According to DFT-LDA, Pb2Sn2HgSe5 (Cm, #8) (remark: doubtful: it includes the strain energy of another functional's geometry) has a formation energy of -0.4 eV/atom.
According to PET-OMat-S (machine-learned potential), Na2YAgI5Br (P1, #1) has a lowest optical phonon at the zone centre (negative if imaginary) of 23.92 cm⁻¹.
According to r2SCAN meta-GGA, In3AlPAs3 (Pmm2, #25) (at 2 GPa) has a lowest optical phonon at the zone centre (negative if imaginary) of 46.70 cm⁻¹.
At the B3LYP level, Cs2Al2As2S (C2/m, #12) (at 4 GPa) shows a calculated band gap of 2.9 eV.
At the r2SCAN meta-GGA level, NbMo2C (Cmcm, #63) (keeping the NbV2C lattice) shows a mean distance to the nearest neighbour of 2.236 Å and a mean distance from the Mo site to its 5 nearest neighbours of 2.354 Å.
According to rigid-ion Morse (force field), h-MgO (P63/mmc) has a volume of 11 Å³/atom. Measurements on MgO (Fm-3m) find a volume of 9.34 Å³/atom (296 K, diffraction).
According to r2SCAN+rVV10, BaPbWO6 (P312, #149) (remark: doubtful) has a hole mass (harmonic mean over directions) of 4.639 m_e.
According to GFN1-xTB (tight binding), MgTi2O4 (Fd-3m, #227) (ε = +2% along [001], all other strain components zero) (remark: without LO-TO splitting) has a highest zone-center phonon frequency of 532 cm-1.
At the optB88-vdW level, W5Ag (Cmmm, #65) shows a density of states within about 0.2 eV of the Fermi level of 0.906 states/eV per atom.
At the DFT-LDA level, Pt5NiSi3 (Amm2, #38) shows a density of states within about 0.2 eV of the Fermi level of 0.225 states/eV per atom.
According to DFT (PBEsol), Ni7Ge (Fm-3m, #225) (+1.2% isotropic strain within the (001) plane) (remark: without LO-TO splitting) has a highest zone-center phonon frequency of 310 cm-1.
According to optB88-vdW, CsRbSbF5 (Amm2, #38) (+1.6% (100) biaxial strain, out-of-plane dimension fixed) has a calculated band gap of 4.7 eV.
According to r2SCAN meta-GGA, Cs2K2ZnP2 (R-3m, #166) (+1.5% isotropic strain within the (11-20) plane) has a static dielectric constant of 9.
According to HSE12, MgZn3Y2Si4 (Fmmm, #69) has a density of states within about 0.4 eV of the Fermi level of 0.216 states/eV per atom and a highest zone-centre vibration of the computed cell of 496.9 cm⁻¹.
At the HSE06 hybrid DFT level, C49 hafnium digermanide (+1% [001] uniaxial strain) shows a density of states within about 0.2 eV of the Fermi level of 0.261 states/eV per atom, an energy relative to the unstrained cell of 1.095 meV/atom and a uniaxial stress, positive in tension of 1.709 GPa.
At the HSE06 hybrid DFT level, Ba2Sr4Ni2SO7 (P-1) shows a volume of 18 Å³/atom.